{"formula": "GeHfCSn", "sg": "R3m", "case": "P = 2 GPa", "xc": "DFT (PBEsol)", "lattice constant a [Å]": 3.648, "lattice parameter c [Å]": 20.88, "mass per unit volume [g/cm^3]": 7.903, "average nearest-neighbour interatomic distance [Å]": 2.284, "shortest Hf–X distance (X in the first shell) [Å]": 2.180, "distance from hafnium to the furthest atom in its first coordination sphere [Å]": 2.180}
{"formula": "NaLiHg", "sg": "P-6m2", "xc": "DFT (PBE)", "B0 [GPa]": 19}
{"formula": "β-GaAlO₃", "case": "(001) plane strained biaxially by +0.75%", "experiment": "GaAlO3 (alloy, R-3c): band gap = 6.45 eV (film, XPS energy-loss onset)", "xc": "DFT (PBEsol)", "calculated E_gap [eV]": 3.24}
{"formula": "Ti₂NbAl₅", "sg": "Pmm2", "case": "(100) plane strained biaxially by -3%", "xc": "DFT (PBE)", "D(E) averaged from about 0.2 eV below to about 0.2 eV above EF [states/eV per atom]": 0.474, "strain energy [meV/atom]": 19.34, "direction-averaged in-plane stress σip (positive for tension) [GPa]": -6.449}
{"formula": "HfSn3S8", "case": "sheet", "xc": "rSCAN", "directionally averaged hole effective mass (harmonic mean) [mₑ]": 0.379}
{"formula": "CuAu-ordered Ga₂PAs", "xc": "DFT (PBEsol)", "lattice constant a [Å]": 3.922, "lattice parameter c [Å]": 5.548, "mass per unit volume [g/cm^3]": 4.774, "average nearest-neighbour interatomic distance [Å]": 2.388}
{"formula": "Na₆MnO₅", "sg": "I4mm", "xc": "PBE+U", "net magnetization [μB/atom]": 0.25}
{"formula": "HgSiSb2", "sg": "R3m", "xc": "optB88-vdW", "D(E) averaged from about 0.2 eV below to about 0.2 eV above EF [states/eV per atom]": 0.243, "avg. Fermi velocity vF [10⁵ m/s]": 9.438}
{"formula": "Sn2CSi", "sg": "P3m1", "xc": "DFT (PBEsol)", "D(E) averaged from about 0.2 eV below to about 0.2 eV above EF [states/eV per atom]": 0.181, "avg. Fermi velocity vF [10⁵ m/s]": 3.888}
{"formula": "Ge3HfO8", "sg": "Immm", "case": "+1.5% uniaxial strain along [010]", "xc": "DFT (PBE)", "directionally averaged hole effective mass (harmonic mean) [mₑ]": 1.658, "strain energy [meV/atom]": 2.163, "axial stress under uniaxial loading (tensile positive) [GPa]": 4.277}
{"formula": "Sn₆Ge₂SSe₅Te₂", "sg": "Pm", "xc": "DFT (PBEsol)", "V/N [Å³/atom]": 26.0}
{"formula": "Fe2CoNiB4", "sg": "Pm", "case": "-1.5% biaxial strain in the (100) plane, other dimensions held", "xc": "DFT (PBEsol)", "average nearest-neighbour interatomic distance [Å]": 1.934, "shortest Co–X distance (X in the first shell) [Å]": 2.059, "distance from cobalt to the furthest atom in its first coordination sphere [Å]": 2.123}
{"formula": "WTi3O8", "sg": "C222", "xc": "SevenNet-l3i5 (machine-learned potential)", "V/N [Å³/atom]": 12.4}
{"formula": "MgCdPI", "sg": "P3m1", "case": "-1% biaxial strain in the (0001) plane", "xc": "r2SCAN+D3(BJ)", "strain energy [meV/atom]": 2.123, "direction-averaged in-plane stress σip (positive for tension) [GPa]": -1.107}
{"formula": "Cs₃BiSbBr₉", "sg": "P3m1", "xc": "HSE06@PBE", "calculated Eg^dir [eV]": 2.766}
{"formula": "LaYSe3", "sg": "P3m1", "xc": "DFT (PBEsol)", "mass per unit volume [g/cm^3]": 5.657, "average nearest-neighbour interatomic distance [Å]": 2.888, "lattice constant a [Å]": 4.675, "lattice parameter c [Å]": 7.207, "average Se-site bond length (first coordination sphere) [Å]": 3.217}
{"formula": "Hg₂H", "sg": "P-3m1", "xc": "DFT (PBEsol)", "V/N [Å³/atom]": 17.3}
{"formula": "Sn₄Ge₃", "sg": "C2/m", "case": "(010) plane strained biaxially by +1.2%", "xc": "DFT (PBE)", "V/N [Å³/atom]": 25.6}
{"formula": "Hg2CrO4", "sg": "I4/mmm", "xc": "DFT (PBE)", "D(E) averaged from about 0.2 eV below to about 0.2 eV above EF [states/eV per atom]": 0.330, "spin polarisation near the Fermi level [%]": 22.17, "largest local spin magnetic moment μ_spin [μB]": 1.062}
{"formula": "CoPtSi2", "sg": "Pmm2", "xc": "DFT (PBE)", "formation enthalpy [eV per atom]": -0.48}
{"formula": "Zn₂GaAl₃O₈", "sg": "Cm", "case": "(001) plane strained biaxially by -1.5%", "xc": "PBEsol+D3(BJ)", "calculated E_gap [eV]": 2.29}
{"formula": "InAl₃Sb₄", "sg": "R3m", "xc": "HSE03", "calculated E_gap [eV]": 1.14}
{"formula": "HfMoS4", "sg": "P-6m2", "xc": "rev-vdW-DF2", "remark": "doubtful", "D(E) averaged from about 0.2 eV below to about 0.2 eV above EF [states/eV per atom]": 0.151}
{"formula": "WMoSe₄", "sg": "P-3m1", "experiment": "Mo0.5W0.5Se2 (monolayer, P63/mmc): optical gap = 1.65 eV (monolayer, 12 K, photoluminescence)", "xc": "HSE06@PBE", "calculated E_gap [eV]": 1.31}
{"formula": "beta-molybdenum disilicide", "experiment": "MoSi2 (tetragonal, I4/mmm): bulk modulus = 188.7 GPa (298 K, sample density 5.966 g/cm3, about 95% dense)", "xc": "DFT (PBEsol)", "B0 [GPa]": 222}
{"formula": "gallium selenide (GaSe)", "case": "free-standing 2D crystal", "xc": "PET-OMat-S (machine-learned potential)", "formation enthalpy [eV per atom]": -0.58}
{"formula": "Na2TaBiO6", "sg": "P4/mmm", "xc": "MACE-MPA-0 (machine-learned potential)", "elastic stiffness coefficient c44 [GPa]": 51.19}
{"formula": "iron palladium (FePd)", "sg": "R-3m", "case": "under biaxial strain of -3% in the (10-10) plane, other dimensions fixed", "experiment": "unstrained FePd (alloy, Fm-3m): saturation moment per atom = 1.685 μB (magnetic induction)", "xc": "WC", "net magnetization [μB/atom]": 1.60}
{"formula": "Hf₅CB₄", "sg": "R-3m", "xc": "DFT (PBEsol)", "formation enthalpy [eV per atom]": -0.54}
{"formula": "TiV2NbO8", "sg": "Cmm2", "xc": "LAK", "net magnetization [μB/atom]": 0.25}
{"formula": "SiGe₇", "sg": "I-42m", "xc": "DFT (PBE)", "V/N [Å³/atom]": 23.5}
{"formula": "WMoO₆", "case": "free-standing 2D crystal", "xc": "DFT (r2SCAN)", "remark": "doubtful", "ionization potential (IP) [eV]": 8.33}